Computed values

Q: What does HSE06 give for N-Nb2O5 (C2/m) (-1% biaxial strain in the (001) plane)?
A: The cell parameter a is 28.37 Å, the cell length b is 3.747 Å, the lattice parameter c is 17.66 Å, the ρ is 4.576 g/cm3, the average nearest-neighbor distance is 1.840 Å and the shortest O–neighbor distance in the first coordination shell is 1.734 Å.
In experiments on unstrained Nb2O5 (phase not stated), the density is 4.55 g/cm³.

Task: estimate the r²SCAN result for Ni6AlTe2 (I4mm) (-1.5% [001] uniaxial strain).
Answer: cell parameter a 3.728 Å, lattice parameter c 18.53 Å, ρ 8.183 g/cm3, average nearest-neighbor distance 2.480 Å, shortest Ni–neighbor distance in the first coordination shell 2.465 Å and d_max from Ni to its first coordination shell 2.664 Å

Task: estimate the r²SCAN+D3(BJ) result for C28H20N2O4 (C2/c).
Answer: cell parameter a 23.28 Å, cell length b 5.301 Å, lattice parameter c 17.30 Å, ρ 1.489 g/cm3, average nearest-neighbor distance 1.159 Å and β angle of the conventional unit cell 110.4 deg
Measurements on C28H20N2O4 (C2/c) find a = 23.385, b = 5.364, c = 17.487 Å (single crystal, 123 K, single-crystal X-ray diffraction, on the paper's own axes).

Task: estimate the r²SCAN result for VWB4 (Pmmm).
Answer: cell parameter a 3.029 Å, cell length b 3.124 Å, lattice parameter c 5.248 Å, ρ 9.298 g/cm3, average nearest-neighbor distance 1.930 Å and shortest W–neighbor distance in the first coordination shell 2.355 Å

Task: estimate the r²SCAN result for Sc2IrCrO8 (Cmmm).
Answer: cell parameter a 6.489 Å, cell length b 6.680 Å, lattice parameter c 6.194 Å, ρ 5.717 g/cm3 and average nearest-neighbor distance 1.922 Å

Q: What does r²SCAN give for 6H-SiC (P63mc) (started as P63mc)?
A: The cell parameter a is 3.078 Å, the lattice parameter c is 15.11 Å, the ρ is 3.222 g/cm3, the average nearest-neighbor distance is 1.885 Å and the shortest Si nearest-neighbor distance is 1.884 Å.
As measured, SiC (P63mc) has a = 3.081, c = 15.117 Å (6H, 297 K, Debye-Scherrer) and a density of 3210 kg/m³ (6H, 300 K).

Task: estimate the HSE06 result for wurtzite MgSe (-0.75% [11-20] uniaxial strain).
Answer: cell parameter a 4.225 Å, lattice parameter c 6.819 Å, ρ 3.271 g/cm3, average nearest-neighbor distance 2.570 Å, shortest Se–neighbor distance in the first coordination shell 2.570 Å and d_max from Se to its first coordination shell 2.579 Å
Measurements on unstrained MgSe (hexagonal, P63mc) find a = 4.145, c = 6.723 Å. Measurements on unstrained MgSe (rock salt, Fm-3m) find a density of 4.2 g/cm³.

Task: estimate the GGA-PBEsol result for InNiF6 (R-3) (no spin).
Answer: cell parameter a 5.094 Å, lattice parameter c 13.62 Å, ρ 4.678 g/cm3 and average nearest-neighbor distance 1.887 Å

Q: What does r²SCAN give for ScRhGe (P-62m)?
A: The cell parameter a is 6.663 Å, the lattice parameter c is 3.840 Å, the ρ is 7.440 g/cm3, the average nearest-neighbor distance is 2.613 Å, the shortest Rh–neighbor distance in the first coordination shell is 2.515 Å and the d_max from Rh to its first coordination shell is 3.098 Å.
Measurements on it find a = 6.672, c = 3.794 Å.

Q: What does r²SCAN give for HfTaV2C4 (C2/m) (+1.5% [100] uniaxial strain)?
A: The cell parameter a is 10.32 Å, the cell length b is 3.079 Å, the lattice parameter c is 5.347 Å, the ρ is 10.12 g/cm3, the average nearest-neighbor distance is 2.142 Å and the shortest Hf–neighbor distance in the first coordination shell is 2.247 Å.

Task: estimate the r²SCAN result for TcPdO4 (P21/c) (+3% biaxial strain in the (001) plane).
Answer: cell parameter a 5.731 Å, cell length b 4.681 Å, lattice parameter c 5.497 Å, ρ 6.584 g/cm3, average nearest-neighbor distance 1.924 Å and shortest O–neighbor distance in the first coordination shell 1.897 Å

Task: estimate the GGA-PBEsol result for Pb3Sn2S3Te2 (R3m).
Answer: cell parameter a 4.281 Å, lattice parameter c 52.29 Å, ρ 7.266 g/cm3 and average nearest-neighbor distance 2.966 Å

Q: What does r²SCAN give for Zr6FeCd5 (Immm) (at 4 gigapascals)?
A: The cell parameter a is 4.807 Å, the cell length b is 6.987 Å, the lattice parameter c is 14.23 Å, the ρ is 8.099 g/cm3, the average nearest-neighbor distance is 2.823 Å and the shortest Zr–neighbor distance in the first coordination shell is 2.664 Å.

Q: What does r²SCAN give for Be2HgZnTeSe3 (Cm) (+0.8% isotropic strain within the (001) plane)?
A: The cell parameter a is 27.85 Å, the cell length b is 4.009 Å, the lattice parameter c is 6.841 Å, the ρ is 5.832 g/cm3, the average nearest-neighbor distance is 2.397 Å and the shortest Be–neighbor distance in the first coordination shell is 2.254 Å.

Q: What does GGA-PBEsol give for FePt3 (P4/mmm)?
A: The cell parameter a is 3.866 Å, the lattice parameter c is 3.825 Å, the ρ is 18.62 g/cm3 and the average nearest-neighbor distance is 2.719 Å.
In the lab, FePt3 (isoferroplatinum, Pm-3m) shows a density of 18.42 g/cm³ (calculated from X-ray cell).

Q: What does r²SCAN give for V3Al (P4/mmm)?
A: The cell parameter a is 3.070 Å, the lattice parameter c is 5.844 Å, the ρ is 5.420 g/cm3 and the average nearest-neighbor distance is 2.581 Å.